Formula & Space group & experiment & Theory & Atomic volume [Å³ per atom] \\
\hline
francium rubidium hafnium fluoride (FrRbHfF₆) & R3, No. 146 & - & PBEsol & 24 \\
lithium orthoantimonate & C2/m, No. 12 & Li3SbO4 (P2/c): volume 9.49 Å³/atom (293 K, diffraction) & r2SCAN & 9 \\
LaNiGeH & Cc & - & PBE & 16 \\
HfClF3 & P21/c & - & r2SCAN+rVV10 & 19 \\